Computed values

Sc6Si2TeSe3 (space group C2) was studied in r2SCAN+SOC, where its volume per atom equals 21.4 Å3/atom.
Experimentally, Ti2S (Pnnm) has a volume of 14.72 Å³/atom (diffraction). Within HSE, Ti2S (space group P6_3/mmc) is found to have a volume per atom of 15.7 Å3/atom.
LiYSe2 (space group R-3m) was studied in GGA-PBEsol, where its volume per atom equals 22.2 Å3/atom.
Sr2Cu2HgO2Se2 (space group I4/mmm) was studied in HISS, where its volume per atom equals 18.8 Å3/atom.
Within GFN1-xTB (tight binding), B5N3As2 (space group Imm2) is found to have a volume per atom of 8.6 Å3/atom.
Within HSEsol, Lu3Zn2Ga (space group P4/mmm) is found to have a volume per atom of 20.7 Å3/atom.
Within r2SCAN+D3(BJ), Cd2Hg2SSe3 (space group P3m1) is found to have a volume per atom of 27.9 Å3/atom.
In experiments on unstrained SiO2 (P3221), the volume is 12.54 Å³/atom (diffraction). Within LDA, SiO2 (space group C2) (+0.75% uniaxial deformation along [100]) is found to have a volume per atom of 16.4 Å3/atom.
Within r²SCAN, SrAs3 (space group C2/m) is found to have a volume per atom of 25.5 Å3/atom.
Within Stillinger-Weber (force field), CdZn3Se4 (space group P-4m2) (under biaxial strain of -0.75% in the (110) plane) is found to have a volume per atom of 23.7 Å3/atom.
Within r²SCAN, CdInGaSe2Te2 (space group C2) (at 3 gigapascals) is found to have a volume per atom of 29.0 Å3/atom.
Within r²SCAN, InAl2GaAsSb3 (space group Pm) is found to have a volume per atom of 28.9 Å3/atom.
Within r2SCAN+D3(BJ), Mg2CdZnO4 (space group I-42m) (under biaxial strain of +2.4% in the (001) plane) is found to have a volume per atom of 12.7 Å3/atom.
Within vdW-DF3-opt2, Cs2NaAuO (space group P4/mmm) is found to have a volume per atom of 31.3 Å3/atom.
Within AM05, CoNi2Ga3 (space group P4/mmm) (at 2 gigapascals) is found to have a volume per atom of 11.6 Å3/atom.
Within GGA-PBEsol, Mg2HgZn2S5 (space group R3m) is found to have a volume per atom of 21.7 Å3/atom.
Within r2SCAN+D3(BJ), Ga8TeSe7 (space group P3m1) (+0.75% uniaxial deformation along [11-20]) is found to have a volume per atom of 25.4 Å3/atom.
When unstrained VNi3 (I4/mmm) is measured, the volume is 11.31 Å³/atom (diffraction). Within GGA-PBEsol, D022 VNi3 (under biaxial strain of +0.75% in the (001) plane) is found to have a volume per atom of 10.8 Å3/atom.
Within rMS-RPBEl, Ta2WCu (space group Fm-3m) is found to have a volume per atom of 16.0 Å3/atom.
WRu2Cu (space group Ama2) was studied in GGA-PBEsol, where its volume per atom equals 13.4 Å3/atom.
Within HISS, TiGe (space group P2_13) is found to have a volume per atom of 15.9 Å3/atom.
In the lab, ZnS (16-layer polytype, P63mc) at ambient pressure shows a volume of 19.78 Å³/atom (diffraction). ZnS (space group P6_3mc) (at 10 gigapascals) was studied in HSE, where its volume per atom equals 18.0 Å3/atom.
Within HSE03, RbNa2Ce3S6 (space group C2/m) is found to have a volume per atom of 27.2 Å3/atom.
Experiment gives MgTe (P63mc) at ambient pressure a volume of 32.42 Å³/atom (diffraction). Within r²SCAN, MgTe (space group R3m) (at 2 GPa) is found to have a volume per atom of 32.1 Å3/atom.